Computed values

We ran HSE06 on AcCN₂Cl (P2₁/m) and found that its theoretical band gap is 5.05 eV.

We ran r2SCAN+rVV10 on a (210)-oriented surface of hafnium manganese arsenide HfMnAs (Pnma) and found that its work function Φ is 4.09 eV.

When the (111) surface of Na2SrI4 (Cmmm) is calculated with r2SCAN+rVV10, the surface energy γ is 0.27 J/m^2.

We ran r2SCAN+rVV10 on the copper zinc indium selenide CuZn₂InSe₄ (I4̄) and found that its heat of formation is -0.68 eV per atom.

We ran DD-RSH-CAM with spin-orbit coupling on Zr2TiO6 (P42/mnm) and found that its theoretical Eg^dir − Eg (DD-RSH-CAM) is 0.05 eV.

We ran r2SCAN+rVV10 on the magnesium zinc oxide MgZnO₂ (R3̄m) and found that its compression modulus is 183 GPa.

When AlZnON (Pmc2₁) is calculated with r²SCAN, the self-trapped hole (STH) level above Ev is 0.70 eV and the self-trapped hole (STH) binding energy is 0.11 eV.

When Zn₃Sb₂O₈ (C2/c) is calculated with r²SCAN, the net magnetization is 0.00 μB per atom.

When the hafnium gallium antimonide Hf₆GaSb₂ (P6̄2m) is calculated with r²SCAN, the D_calc is 12.15 g cm⁻³, the decomposition energy (negative if stable) is -29 meV atom⁻¹, the crystal binding energy relative to isolated atoms is 5.74 eV per atom and the D(EF) is 0.28 per eV per atom.

We ran r²SCAN on the silver cadmium indium sulfide AgCd₂InS₄ (Pmn2₁) and found that its theoretical direct gap Eg^dir is 1.25 eV.

We ran r2SCAN+rVV10 on the scandium niobium telluride ScNbTe₅ (P2₁/m) and found that its D_calc is 6.29 g cm⁻³, its decomposition energy (negative if stable) is 38 meV atom⁻¹, its crystal binding energy relative to isolated atoms is 4.10 eV per atom and its D(EF) is 0.20 per eV per atom.

We ran r²SCAN on intermetallic LaFe₃Al₂ (Cmmm) and found that its volume is 17.2 Å^3/atom.

We ran r2SCAN+rVV10 on interstitial Zn in Mg3CdSe4 (P-43m) and found that its binding energy of a single interstitial Zn atom is -2.51 eV, its insertion voltage V_ins (one Zn atom added) is -1.25 V, its relaxation volume of one Zn interstitial is 16.5 Å^3 and its M_tot(host cell + one Zn atom) − M_tot(host cell) is 0.00 μ_B.

When the bcc Cr(211) surface is calculated with r²SCAN, the surface energy γ is 2.94 J/m^2. In the lab, Cr (Im-3m) shows a mean surface energy of 2.3 J/m² (solid at melting point).

We ran r²SCAN on the barium rhodium boride BaRh₂B₂ (I4/mmm) and found that its D_calc is 6.92 g cm⁻³, its decomposition energy (negative if stable) is -44 meV atom⁻¹, its crystal binding energy relative to isolated atoms is 5.62 eV per atom and its D(EF) is 0.22 per eV per atom.

We ran r²SCAN on the intermetallic Y₃Mg₂Pd₃(101̄2) surface (P6₃/mcm) and found that its surface energy γ is 1.09 J/m^2.

We ran r²SCAN on the thallium thorium fluoride TlThF₅ (P2₁/c) and found that its total (electronic + ionic) dielectric constant ε0 for screening of a point charge is 17.6.

When a (010)-oriented surface of hafnium zirconium nitride HfZr₅N₃ (Cmmm) is calculated with r²SCAN, the surface energy γ is 2.21 J/m^2.

When Gd2HgO4 (C2/m) is calculated with r2SCAN+rVV10, the heat of formation is -2.87 eV per atom.

We ran HSE06 on the copper tungsten oxide Cu₂WO₄ (P1̄) and found that its theoretical direct gap Eg^dir is 2.68 eV, its bandgap calculated with spin–orbit coupling (SOC) is 2.58 eV, its D_calc is 6.52 g cm⁻³ and its decomposition energy (negative if stable) is 37 meV atom⁻¹. Measurements on Cu2WO4 (P1) find a band gap of 1.97 eV (powder, diffuse reflectance).

We ran r2SCAN+rVV10 on MgHfCl6 (P-31c) and found that its elastic shear modulus is 10 GPa and its Young's modulus E is 26 GPa.

We ran r2SCAN+rVV10 on the CdMg₂TeSe₂(112̄0) surface (P3m1) and found that its surface energy γ is 0.48 J/m^2.

When the silver copper aluminum telluride AgCu₃Al₄Te₈ (P1) is calculated with an optimally tuned hybrid (PBE-based), the tuned SR EXX fraction is 34.8 % and the quadratic spread of the Wannier function used to tune the functional is 3.04 Å².

We ran r2SCAN+rVV10 on the strontium bismuth nitride Sr₅Bi₃N (I4/mcm) and found that its compression modulus is 31 GPa.